First-principles data

Y3AlSe6 (Cmc21); r²SCAN+rVV10; r2SCAN-BTE phonon thermal conductivity at room temperature, maximised over all directions 2.76 W/m-K
Mg4ZnSe5 (R3m); r²SCAN+rVV10; r2SCAN-BTE phonon thermal conductivity at room temperature, maximised over all directions 15.03 W/m-K; increase in lattice thermal conductivity on isotopic purification at room temperature (dispersion-corrected r2SCAN) 7.0 %
CsAlSiO4 (Pna21, #33); r2SCAN meta-GGA; r2SCAN-BTE phonon thermal conductivity at room temperature, maximised over all directions 2.45 W/m-K
Ba6CeO8 (Fm-3m, #225); r2SCAN meta-GGA; r2SCAN-BTE phonon thermal conductivity at room temperature, maximised over all directions 1.76 W/m-K
Sr2La2O5 (Cmce, #64); r2SCAN meta-GGA; r2SCAN-BTE phonon thermal conductivity at room temperature, maximised over all directions 2.30 W/m-K
ordered Cd0.125Zn0.875O (P3m1, #156); r2SCAN meta-GGA; r2SCAN-BTE phonon thermal conductivity at room temperature, maximised over all directions 16.34 W/m-K
GeSi2Se6 (C2/c, #15); r²SCAN+rVV10; r2SCAN-BTE phonon thermal conductivity at room temperature, maximised over all directions 2.13 W/m-K
Sr2ScNbO6 (P21/c, #14), temperature: 300; r2SCAN meta-GGA; r2SCAN-BTE phonon thermal conductivity at room temperature, maximised over all directions 3.31 W/m-K; direction-averaged phonon thermal conductivity of the isotopically pure crystal at room temperature from the Boltzmann transport equation with r2SCAN 3.19 W/m-K; 4-phonon to total scattering rate ratio for heat-carrying modes (phonon BTE, r2SCAN, 300 K) 12.0 %; Λ50 at room temperature (phonon BTE, r2SCAN) 13.7 nm; lattice contribution to the thermal conductivity along a at room temperature (Boltzmann transport, r2SCAN functional) 3.06 W/m-K; lattice thermal conductivity along the b axis at room temperature (BTE, r2SCAN) 3.31 W/m-K
stannite Cu2ZnGeTe4, temperature: 300; r²SCAN+rVV10 (remark: without scattering by electrons); r2SCAN-BTE phonon thermal conductivity at room temperature, maximised over all directions 11.31 W/m-K; direction-averaged phonon thermal conductivity of the isotopically pure crystal at room temperature from the Boltzmann transport equation with r2SCAN 11.07 W/m-K; lattice contribution to the thermal conductivity along a at room temperature (Boltzmann transport, r2SCAN functional) 11.31 W/m-K; lattice thermal conductivity along the b axis at room temperature (BTE, r2SCAN) 11.31 W/m-K; c-axis κ_lat at room temperature from first-principles Boltzmann transport (r²SCAN) 9.75 W/m-K [experiment: thermal conductivity 3.8 W/(m K) (295 K, less the electrons' part, room-temperature lattice conductivity)]
zircon-type BiVO4; r2SCAN meta-GGA; r2SCAN-BTE phonon thermal conductivity at room temperature, maximised over all directions 2.53 W/m-K
AlGeTe3 (P-31m, #162); r²SCAN+rVV10; r2SCAN-BTE phonon thermal conductivity at room temperature, maximised over all directions 5.03 W/m-K
Be2SnGeSb4 (I-4, #82); r2SCAN meta-GGA; r2SCAN-BTE phonon thermal conductivity at room temperature, maximised over all directions 23.28 W/m-K
CuAl2AsSe2 (I-4m2, #119); r²SCAN+rVV10; r2SCAN-BTE phonon thermal conductivity at room temperature, maximised over all directions 10.69 W/m-K
Cd4OS3 (Pmn21, #31); r2SCAN meta-GGA; r2SCAN-BTE phonon thermal conductivity at room temperature, maximised over all directions 5.90 W/m-K
chalcopyrite MgGeAs2; r2SCAN meta-GGA; r2SCAN-BTE phonon thermal conductivity at room temperature, maximised over all directions 17.16 W/m-K
beta-LaSc3(BO3)4 (R32, #155); r2SCAN meta-GGA; r2SCAN-BTE phonon thermal conductivity at room temperature, maximised over all directions 2.88 W/m-K
NdBi2O4Cl (P4/mmm, #123); r2SCAN meta-GGA; r2SCAN-BTE phonon thermal conductivity at room temperature, maximised over all directions 8.00 W/m-K
Al2Si2O7 (C2/c); r2SCAN meta-GGA; r2SCAN-BTE phonon thermal conductivity at room temperature, maximised over all directions 24.08 W/m-K
Mg2ZnSeS2 (Cmc21, #36); r²SCAN+rVV10; r2SCAN-BTE phonon thermal conductivity at room temperature, maximised over all directions 12.52 W/m-K
ordered Mg0.75Zn0.25Te (I-42m, #121), temperature: 300; r²SCAN+rVV10; r2SCAN-BTE phonon thermal conductivity at room temperature, maximised over all directions 11.15 W/m-K; direction-averaged phonon thermal conductivity of the isotopically pure crystal at room temperature from the Boltzmann transport equation with r2SCAN 11.43 W/m-K; 4-phonon to total scattering rate ratio for heat-carrying modes (phonon BTE, r2SCAN, 300 K) 18.3 %; Λ50 at room temperature (phonon BTE, r2SCAN) 230.9 nm; lattice contribution to the thermal conductivity along a at room temperature (Boltzmann transport, r2SCAN functional) 11.15 W/m-K; lattice thermal conductivity along the b axis at room temperature (BTE, r2SCAN) 11.15 W/m-K
ScInTe3 (R3m, #160), temperature: 300, grain: 1; r²SCAN+rVV10; r2SCAN-BTE phonon thermal conductivity at room temperature, maximised over all directions 5.86 W/m-K; direction-averaged phonon thermal conductivity of the isotopically pure crystal at room temperature from the Boltzmann transport equation with r2SCAN 4.47 W/m-K; 4-phonon to total scattering rate ratio for heat-carrying modes (phonon BTE, r2SCAN, 300 K) 11.5 %; Λ50 at room temperature (phonon BTE, r2SCAN) 43.0 nm; lattice contribution to the thermal conductivity along a at room temperature (Boltzmann transport, r2SCAN functional) 5.86 W/m-K; lattice thermal conductivity along the b axis at room temperature (BTE, r2SCAN) 5.86 W/m-K
monticellite (CaMgSiO4), temperature: 300; r2SCAN meta-GGA; r2SCAN-BTE phonon thermal conductivity at room temperature, maximised over all directions 7.77 W/m-K; direction-averaged phonon thermal conductivity of the isotopically pure crystal at room temperature from the Boltzmann transport equation with r2SCAN 6.95 W/m-K; 4-phonon to total scattering rate ratio for heat-carrying modes (phonon BTE, r2SCAN, 300 K) 5.0 %; Λ50 at room temperature (phonon BTE, r2SCAN) 25.8 nm; lattice contribution to the thermal conductivity along a at room temperature (Boltzmann transport, r2SCAN functional) 5.08 W/m-K; lattice thermal conductivity along the b axis at room temperature (BTE, r2SCAN) 7.77 W/m-K [experiment: thermal conductivity 3.19 W/(m K) (monticellite, 298 K)]
RuP4 (P21/c, #14); r2SCAN meta-GGA; r2SCAN-BTE phonon thermal conductivity at room temperature, maximised over all directions 29.01 W/m-K
Cs2Cd3Te4 (Ibam, #72); r²SCAN+rVV10; r2SCAN-BTE phonon thermal conductivity at room temperature, maximised over all directions 0.59 W/m-K
Cu2SiSe3 (Cc, #9); r²SCAN+rVV10; r2SCAN-BTE phonon thermal conductivity at room temperature, maximised over all directions 4.11 W/m-K
Zn2PI (Pna21, #33), temperature: 300; r2SCAN meta-GGA; r2SCAN-BTE phonon thermal conductivity at room temperature, maximised over all directions 0.82 W/m-K; direction-averaged phonon thermal conductivity of the isotopically pure crystal at room temperature from the Boltzmann transport equation with r2SCAN 0.74 W/m-K; 4-phonon to total scattering rate ratio for heat-carrying modes (phonon BTE, r2SCAN, 300 K) 26.3 %; Λ50 at room temperature (phonon BTE, r2SCAN) 3.4 nm; lattice contribution to the thermal conductivity along a at room temperature (Boltzmann transport, r2SCAN functional) 0.70 W/m-K; lattice thermal conductivity along the b axis at room temperature (BTE, r2SCAN) 0.67 W/m-K
Ba2ZnS3 (Pnma); r²SCAN+rVV10; r2SCAN-BTE phonon thermal conductivity at room temperature, maximised over all directions 2.57 W/m-K
Sc2SiTe (I41/amd, #141), temperature: 300; r2SCAN meta-GGA (remark: without scattering by electrons; metallic, and in good metals electrons carry most of the heat; the lattice part leaves out scattering by electrons, so may be too high); r2SCAN-BTE phonon thermal conductivity at room temperature, maximised over all directions 12.45 W/m-K; direction-averaged phonon thermal conductivity of the isotopically pure crystal at room temperature from the Boltzmann transport equation with r2SCAN 11.02 W/m-K; lattice contribution to the thermal conductivity along a at room temperature (Boltzmann transport, r2SCAN functional) 12.45 W/m-K; lattice thermal conductivity along the b axis at room temperature (BTE, r2SCAN) 12.45 W/m-K; c-axis κ_lat at room temperature from first-principles Boltzmann transport (r²SCAN) 7.29 W/m-K
InAlO3 (P63/mmc, #194); r2SCAN meta-GGA; r2SCAN-BTE phonon thermal conductivity at room temperature, maximised over all directions 30.14 W/m-K
SnTeS (P21/c); r²SCAN+rVV10; r2SCAN-BTE phonon thermal conductivity at room temperature, maximised over all directions 1.64 W/m-K
beta-FeSi2; r2SCAN meta-GGA; r2SCAN-BTE phonon thermal conductivity at room temperature, maximised over all directions 27.21 W/m-K
ordered Ga0.5Al0.5N (Pna21, #33), temperature: 300; r2SCAN meta-GGA; r2SCAN-BTE phonon thermal conductivity at room temperature, maximised over all directions 110.75 W/m-K; direction-averaged phonon thermal conductivity of the isotopically pure crystal at room temperature from the Boltzmann transport equation with r2SCAN 113.59 W/m-K; 4-phonon to total scattering rate ratio for heat-carrying modes (phonon BTE, r2SCAN, 300 K) 1.9 %; Λ50 at room temperature (phonon BTE, r2SCAN) 810.9 nm; lattice contribution to the thermal conductivity along a at room temperature (Boltzmann transport, r2SCAN functional) 107.87 W/m-K; lattice thermal conductivity along the b axis at room temperature (BTE, r2SCAN) 110.75 W/m-K